Al5As10B2Ga3 (space group R3m) was studied in PBEsol (remark: doubtful: the gap is so narrow that the bands may be crossed or inverted), where its computed band gap equals 0.06 eV.
Within PBEsol, AsBi7 (space group R3m) is found to have an energy of mixing from Bi and As in the R-3m structure of 24.85 meV/atom.
baddeleyite-type titanium dioxide(010) (space group P21/c) (4.9 Å film) was studied in PBEsol, where its mean distance to the nearest neighbour equals 1.807 Å, its distance between the film's outermost nuclei equals 4.383 Å and its shortest distance between two atoms equals 1.779 Å.
Within PBEsol, lithium niobate (space group C2/c) is found to have a shortest distance between two atoms of 1.886 Å.
θ-alumina(100) (17.2 Å film) was studied in SevenNet-l3i5 (machine-learned potential), where its surface energy equals 0.64 J/m². Experiment gives Al2O3 (phase not stated) a mean surface energy of 0.9 J/m².
Within r2SCAN, zirconium disilicide (space group P21/m) is found to have a density of states within about 0.4 eV of the Fermi level of 0.219 states/eV per atom.
Within PBE+D3(BJ), S4Se4VW3 (space group P-6m2) is found to have an energy of formation of -0.75 eV per atom.
Within HSE06@PBE, HZO(001) (space group P21) (5.2 Å film) is found to have an electron affinity of 1.39 eV.
Ge2Si4TaTi2 (space group P2) was studied in PBE, where its computed band gap equals 0.00 eV.
N_C (site 2 of 2) in C3GeSi4 (space group P-4m2) (1 in 12) was studied in PBEsol, where its substitution energy equals -0.35 eV.
cubic indium nitride was studied in PBEsol, where its volume equals 15.5 Å³ per atom. In the lab, InN (P63mc) shows a volume of 15.39 Å³/atom (diffraction).
HfN2Ti3(010) (space group Amm2) (6.9 Å film) was studied in r2SCAN, where its density of states within about 0.2 eV of the Fermi level equals 0.709 states/eV per atom.
Within PBE, NbO4Ru(100) (space group Cmmm) (6.5 Å film) (remark: doubtful: it includes the strain energy of another functional's geometry) is found to have a surface energy of 0.84 J/m².
Within WC, Ge_Al (4-fold site) in Al4Sr (space group I4/mmm) (1 in 20) is found to have a density of states within about 0.4 eV of the Fermi level of 0.294 states/eV per atom.
Within r²SCAN0, neutral P_In (next to 3 As and 1 P) in AlAsIn2P2 (space group P3m1) (24-atom cell) (remark: doubtful) is found to have a computed widest gap near the Fermi level of 1.031 eV.
Within PBEsol, CoMo2(101) (space group I4/mcm) (3.7 Å film) is found to have a work function of 4.48 eV.
A neutral Al vacancy in AgCuAl (space group Imm2) (27-atom cell) was studied in LDA, where its density of states within about 0.4 eV of the Fermi level equals 0.262 states/eV per atom.
rock-salt strontium selenide was studied in PBEsol, where its lattice constant a equals 6.201 Å, its density equals 4.640 g/cm³, its mean distance to the nearest neighbour equals 3.101 Å and its shortest distance between two atoms equals 3.101 Å. When it is measured, a = 6.226 Å (B1) and the density is 4.54 g/cm³.
A thin (0001)-oriented layer of potassium (about 8 Å thick) was studied in PBEsol, where its density of states within about 0.2 eV of the Fermi level equals 0.764 states/eV per atom.
Fe_Al in inverse perovskite AlNSc3 (1 in 7) was studied in PBEsol, where its substitution energy equals 2.32 eV.
A neutral In vacancy in InAlNSb (space group R3m) (28-atom cell, from the pure elements) was studied in PBEsol, where its defect formation energy equals 0.99 eV.
Neutral V_Sb (next to 3 Se and 3 Te) in BiSbSeTe2 (space group Cm) (30-atom cell, from the pure elements) was studied in LDA (remark: doubtful: it includes the strain energy of another functional's geometry), where its defect formation energy equals 1.91 eV.
Within HSE06@PBE, the (11-20) surface of KYS2 (space group R-3m) (4.1 Å film) is found to have a computed band gap of 4.08 eV. In experiments on KYS2 (R-3m), the band gap is 4.01 eV (doped, band edge in photoluminescence excitation).
Pb5S4Se (space group I4/mmm) was studied in LDA, where its volume equals 25.4 Å³ per atom.